DFT results

Calculations on tetragonal GeSiS₄ (I-4, #82) (uniaxially strained by -1.5% along [001]) with PET-OMat-S (machine-learned potential) yield a V/N of 24.4 Å^3/atom.
With PBEsol, we obtain for α-lithium aluminate (R-3m, #166) (ε_biax = -0.5% in the (0001) plane) a V/N of 8.0 Å^3/atom. Experiment gives unstrained LiAlO2 (P41212) a volume of 10.52 Å³/atom (diffraction).
With SevenNet-l3i5 (machine-learned potential), we obtain for tetragonal MoAl₂ (I4₁/amd, #141) (at p = 2 GPa) a V/N of 15.1 Å^3/atom.
With MEAM (force field), we obtain for tetragonal Co₃Cu (I4/mmm, #139) (ε_biax = +0.8% in the (110) plane) a V/N of 11.5 Å^3/atom.